- Na₂AuPO₄ in I-42m, no. 121: MACE-MPA-0 (machine-learned potential) lowest optical phonon at the zone centre (negative if imaginary) -75.30 cm⁻¹
- kesterite-type Cu₂ZnGeTe₄, -1% uniaxial strain along [100]: HISS+SOC calculated smallest direct gap 0.978 eV, energy relative to the unstrained cell 0.410 meV/atom, uniaxial stress, positive in tension -0.481 GPa
- TlInS in Cmcm, -0.8% biaxial strain in the (001) plane: r²SCAN lowest optical phonon at the zone centre (negative if imaginary) 28.69 cm⁻¹
- ordered Ba₂Sb₀.₅P₀.₅ in P4/mmm, no. 123: PBEsol (remark: without LO-TO splitting) highest zone-center phonon frequency 196 cm⁻¹
- V₅Al in P4/mmm, no. 123: LDA (remark: doubtful: it includes the strain energy of another functional's geometry) formation energy -0.08 eV per atom
- ordered Si₀.₃Ge₀.₇ in R3m, no. 160: HSE06 mean electron effective mass 0.26 electron masses
- Lu3As2S in P-3m1: LDA formation energy -1.72 eV per atom
- CaMn₂Sb₂ in P2₁/m, no. 11: HSE06 density of states within about 0.2 eV of the Fermi level 0.164 states/eV per atom, spin polarisation near the Fermi level -36.72 %, largest spin moment on one atom 4.679 μB [measured: CaMn2Sb2 (P-3m1): ordered moment 3.4 μB (for Mn, neutron diffraction)]
- Al₃BP₃Sb in P3m1, no. 156, at 4 GPa: PBEsol density of states within about 0.2 eV of the Fermi level 0.157 states/eV per atom
- MgAlGaO4 in Cmc21: HSE06 calculated band gap 5.72 eV
- TiPt₅P in P4/mmm, no. 123: HISS (remark: without LO-TO splitting) highest zone-center phonon frequency 363 cm⁻¹
- Sc₃Pd₂Ga in P4/mmm, no. 123: r²SCAN (remark: doubtful: the average over energy may be far from the value at the Fermi level itself, and can even change the other way) density of states within about 0.2 eV of the Fermi level 0.591 states/eV per atom
- ordered RbAu₃Se₁.₅S₀.₅ in Cm, no. 8: r²SCAN mean electron effective mass 0.36 electron masses
- Cu₄Bi in I4/m, no. 87: PBEsol density 10.54 g/cm³, mean distance to the nearest neighbour 2.572 Å, lattice constant a 6.290 Å, lattice constant c 3.688 Å, mean distance from the Bi site to its 12 nearest neighbours 2.800 Å
- Pb₂O₃ in P2₁/c, no. 14, at 12 GPa: PBEsol volume 13.9 Å³ per atom [measured: Pb2O3 (P21/c) at ambient pressure: volume 15.28 Å³/atom (diffraction)]
- Hf₂Mo in Cmcm, no. 63, on the lattice of Ta2Mo: vdW-DF3-opt2 calculated band gap 0.00 eV